Computed values

ZrGeO₄ (#125) / DFT-PBEsol / m_e*: 1.03 m₀
NiFe (R-3m) / DFT (r2SCAN) / net spin moment: 1.7 μB per atom [measured: Fe0.5Ni0.5 (alloy, Fm-3m): saturation moment per atom = 1.69 μB (experimental value quoted from Swartzendruber et al.)]
HfV₃O₈ (#47), +4.5% biaxial strain in the (001) plane / MACE-MPA-0 (machine-learned potential) / V/N: 12 Å3/atom
FePt (#187) / rVV10 / V/N: 14 Å3/atom [measured: FePt (P4/mmm): volume = 13.70 Å³/atom (diffraction)]
MgIn₂GeO₆ (#187), at 16 GPa / DFT-PBE / lattice parameter c: 11.34 Å / crystallographic density D_x: 6.269 g/cm3 / average nearest-neighbor distance: 1.926 Å / mean distance between the magnesium site and the 3 closest atoms: 1.949 Å
TiTaAl2 (I4/mmm) / DFT (r2SCAN) / ΔE_f: -0.4 eV/atom
Sn₂Si₄C₅Ge (#156), +1% biaxial strain in the (0001) plane / DFT (r2SCAN) / calculated E_g: 0.0 eV
HgBa₂CuO₄ (#123) / DFT-PBEsol / electronic density of states near the Fermi level (within about 0.2 eV): 0.088 states/eV per atom
B20 OsSi / SevenNet-l3i5 (machine-learned potential) / G_VRH: 61.97 GPa / VRH-averaged elastic modulus E: 162.7 GPa / elastic stiffness constant C11: 185.9 GPa / elastic stiffness constant C12: 124.5 GPa / elastic stiffness constant C44: 98.80 GPa / Hill-averaged Poisson ratio: 0.313
wurtzite AlN, -2.4% biaxial strain in the (10-10) plane, other dimensions held / PET-MAD-S 1.6 (machine-learned potential) / E_strained − E_unstrained: 18.36 meV/atom / average in-plane stress (tensile positive): -12.46 GPa
CdZn₃Se₄ (#215), on the lattice of CdZn3S4 / GLLB-SC / hole effective mass (harmonic mean over directions): 0.296 m₀
GeSb₂S₂Te₂ (#8), at 0.5 GPa / DFT-PBEsol / calculated E_g: 0.0 eV
GeSi₂ (#44) / DFT (r2SCAN) / V/N: 21 Å3/atom
Fe₃Si (#225) / DFT-PBEsol / electronic density of states near the Fermi level (within about 0.2 eV): 0.834 states/eV per atom / Fermi-surface average of v_F: 2.213 10⁵ m/s / spin polarisation in the vicinity of the Fermi level: 4.72 % / largest on-site spin moment: 2.462 Bohr magnetons [measured: ordered moment = 2.15 μB (Cu2MnAl type, for Fe, Fe II site)]
PtSi (#194) / DFT (r2SCAN) / electronic density of states near the Fermi level (within about 0.2 eV): 0.318 states/eV per atom / Fermi-surface average of v_F: 9.719 10⁵ m/s / ΔE relative to Pnma: 97.50 meV/atom
TiMo₃Se₃Te₅ (#156) / SCAN (remark: doubtful: it includes the strain energy of another functional's geometry) / ΔE_f: -0.5 eV/atom
HfZrGe₂O₈ (#38) / SCAN (remark: doubtful) / hole effective mass (harmonic mean over directions): 1.622 m₀
rhombohedral Sb, -2% biaxial strain in the (0001) plane / DFT-PBEsol / a-axis lattice constant: 4.240 Å / lattice parameter c: 11.30 Å / crystallographic density D_x: 6.898 g/cm3 / average nearest-neighbor distance: 2.916 Å / distance from antimony to the closest atom in its first coordination shell: 2.916 Å / longest center-to-vertex distance in the Sb coordination polyhedron: 3.279 Å [measured: unstrained Sb (grey, rhombohedral, R-3m): a = 4.308 Å; unstrained Sb (α (rhombohedral), R-3m): density = 6.697 g/cm³ (299 K)]
AuBiSSe (#160), at 3 GPa / rSCAN / hole effective mass (harmonic mean over directions): 0.553 m₀
Al₂PBi (#166) / DFT-PBEsol / a-axis lattice constant: 3.691 Å / lattice parameter c: 20.83 Å / crystallographic density D_x: 5.960 g/cm3 / average nearest-neighbor distance: 2.644 Å / distance from bismuth to the closest atom in its first coordination shell: 3.005 Å / longest center-to-vertex distance in the Bi coordination polyhedron: 3.005 Å
InScN₂ (#115) / DFT-PBEsol / V/N: 15 Å3/atom
KNaMg2As2 (P4mm) / HSE03 / calculated E_g: 1.5 eV
Mo3InTe3 (P63/m), +1% biaxial strain in the (11-20) plane, other dimensions held / DFT-PBEsol / average nearest-neighbor distance: 2.827 Å / distance from tellurium to the closest atom in its first coordination shell: 2.794 Å / longest center-to-vertex distance in the Te coordination polyhedron: 2.871 Å
SnZrO₃ (#160) / SevenNet-l3i5 (machine-learned potential) / V/N: 15 Å3/atom